At the r2SCAN meta-GGA level, tetragonal gadolinium tetraboride [P4/mbm, #127] shows a formation energy of -0.6 eV per atom.
According to DFT (PBE), hexagonal V3GaB4 [P-6m2, #187] has a volume of 10 Å³ per atom.
According to r2SCAN meta-GGA, CaRhPdP2 [I-4m2] has a net magnetic moment of 0.0 μB per atom.
At the r2SCAN+U level, Na2FeO3 [C2/m] shows a density of 3.84 g/cm³ and an energy above competing phases of -1 meV/atom.
At the r2SCAN meta-GGA level, Ta3Mn3BeSi2 [P-62m] shows a volume of 14 Å³ per atom.
According to r2SCAN meta-GGA, orthorhombic zinc metaborate [Pna21, #33] has a formation energy of -2.3 eV per atom.
According to r2SCAN meta-GGA, triclinic TaMoO4 [P-1, #2] has a theoretical least direct gap of 1.42 eV.
According to r2SCAN meta-GGA, cubic LiAl2 [Fd-3m, #227] has a formation energy of 0.0 eV per atom.
According to r2SCAN meta-GGA, cubic LiSr2Rh [Fm-3m, #225] has a net magnetic moment of 0.0 μB per atom.
According to r2SCAN+U, RbLiCrO4 [P31c] has a theoretical band gap of 3.3 eV.
At the r2SCAN+rVV10 level, monoclinic Al3SbSe4 [C2/m, #12] (remark: the crystal is unstable) shows an energy to give off solid Se of 1.07 eV per Se atom.
According to r2SCAN meta-GGA, tetragonal RbFeBr3 [I4/mcm, #140] has a largest atomic moment of 3.47 μB, a magnetisation of 0.00 T and a lead of parallel spins over the best other order of -94 meV per magnetic atom. Experimentally, RbFeBr3 (P63cm) has an ordered moment of 2.2 μB (powder, for Fe, 1.7 K, triangular model, all Fe moments equal; collinear model fits equally well, neutron diffraction).
According to r2SCAN+U, Magnéli phase tetravanadium heptoxide has a formation energy of -2.5 eV per atom. In experiments on V4O7 (P-1), the formation enthalpy is -635 kcal/mol, or -2.5 eV/atom (298 K).
At the r2SCAN+U level, monoclinic KMnFeF7 [C2/c, #15] shows a net magnetic moment of 0.0 μB per atom.
According to DFT (PBE), tetragonal TiVSb [I4/mmm, #139] has a net magnetic moment of 0.0 μB per atom.
At the HSE06 hybrid DFT level, KFeF4 [Pmm2] shows a net magnetic moment of 0.3 μB per atom.
According to DFT (PBE), magnetite (iron(II,III) oxide) [Fd-3m, #227] has a net magnetic moment of 0.6 μB per atom. Experiment gives it a saturation moment per atom of 0.57 μB (inverse spinel).
According to DFT (PBE), monoclinic sodium hafnate [C2/m, #12] has a volume of 13 Å³ per atom.
According to r2SCAN+rVV10, monoclinic Na4Cu3Cr6Se12 [P2/m, #10] has a net magnetic moment of 0.8 μB per atom.
According to r2SCAN meta-GGA, cubic Fe7InN2 [Fm-3m, #225] has a formation energy of 0.0 eV per atom.
According to r2SCAN+rVV10, CoVO3 [Pnma] has a volume of 10 Å³ per atom.
According to r2SCAN+rVV10, monoclinic CNTSe [C2, #5] has a volume of 22 Å³ per atom.
According to r2SCAN+U, monoclinic MnO(SeO4) [C2/c, #15] has a Debye mean of the sound speeds of 3.66 km/s, a highest sound speed in any direction of 7.92 km/s, a lowest sound speed in any direction of 2.45 km/s, an acoustic impedance of a polycrystal of 25.1 MRayl and a least lattice thermal conductivity at 300 K by Cahill's model of 1.15 W/(m K).
At the r2SCAN meta-GGA level, cubic potassium tetrafluoroberyllate [Fd-3m, #227] shows a volume of 15 Å³ per atom. Experimentally, K2BeF4 (Pnma) has a volume of 14.41 Å³/atom (diffraction).
At the r2SCAN meta-GGA level, orthorhombic AlHTe [Cmc21, #36] shows a formation energy of -0.3 eV per atom.
According to HSE06 hybrid DFT, RbAgF4 [C2/m] has a theoretical least direct gap of 4.14 eV.
According to DFT (PBE), hexagonal V3O2N2H [P-6m2, #187] has a net magnetic moment of 0.0 μB per atom.
At the r2SCAN meta-GGA level, orthorhombic Mg2RuB2 [Immm, #71] shows a shear modulus of 98 GPa and a Young's modulus of 242 GPa.
At the constrained RPA (on PBEsol's bands without spin) level, stibivanite (VSb2O5) [C2/c] shows a ratio of the cost of moving an electron between two ions to its orbitals' spread by hopping of 3.10, a ratio U/W of the frontier d bands by constrained RPA of 3.73 and a repulsion U in the frontier d bands by constrained RPA of 2.8 eV.
According to r2SCAN+rVV10, orthorhombic LiFeScS3 [Cmc21, #36] has a spin polarisation of a current along its best direction of 0.0 %, a largest altermagnetic splitting of 0.00 eV, a mean altermagnetic splitting of 0.000 eV and a lead of the best altermagnetic order over the best other of -133.1 meV per magnetic atom.
At the r2SCAN meta-GGA level, double perovskite Sr2InNbO6 [P21/c, #14] shows an electronic permittivity by r2SCAN of 4.31.
At the DFT (PBE) level, monoclinic Li2AlBS4 [Pc, #7] shows a volume of 18 Å³ per atom.